DFT results

[PET-MAD-S 1.6 (machine-learned potential)] SiGe [R-3m], -0.5% biaxial strain in the (0001) plane: strain-induced change in total energy = 0.600 meV per atom, average in-plane stress (tensile positive) = -0.906 GPa
[optB88-vdW] Ba2ZrSnO6 [Fm-3m]: calculated direct band gap = 3.499 eV [observed: BaZr0.5Sn0.5O3 (alloy, Pm-3m): band gap 4.2 eV (UV-vis diffuse reflectance at room temperature)]
[PBE] C8 Si5 Zr3 [P3m1, no. 156], +2% uniaxial deformation along [0001]: lowest Γ-point phonon frequency excluding acoustic modes (imaginary reported as negative) = -29.23 cm^-1
[MACE-MPA-0 (machine-learned potential)] Cd2 S1 Te1 [P3m1, no. 156], (0001) plane strained biaxially by +4.5% (remark: without LO-TO splitting): highest phonon wavenumber at q = 0 (without LO–TO splitting) = 223 cm^-1
[PBE] intermetallic FePtNi₆ [Fm3̄m, no. 225], (111) plane strained biaxially by -1%: a = 7.178 angstrom, crystal density = 10.84 g/cm3, average nearest-neighbour interatomic distance = 2.524 angstrom, minimum first-shell distance around Pt = 2.524 angstrom, maximum distance from Pt to its first-shell neighbors = 2.552 angstrom, strain along the (111) plane normal = 0.639 %
[MACE-MPA-0+D3(BJ) (machine-learned potential)] Ga4 S1 Se2 Te1 [P3m1, no. 156], P3m1 ordered phase, 25% dissimilar pairs: volume per atom = 25.0 Å^3/atom
[PBEsol] Ge1 Se1 Sr3 [P3m1, no. 156] (remark: doubtful): directional harmonic mean hole mass ⟨1/mh*⟩⁻¹ = 0.447 m0
[LDA] rock-salt gallium nitride, (001) plane strained biaxially by -1.5%: lowest Γ-point phonon frequency excluding acoustic modes (imaginary reported as negative) = 126.8 cm^-1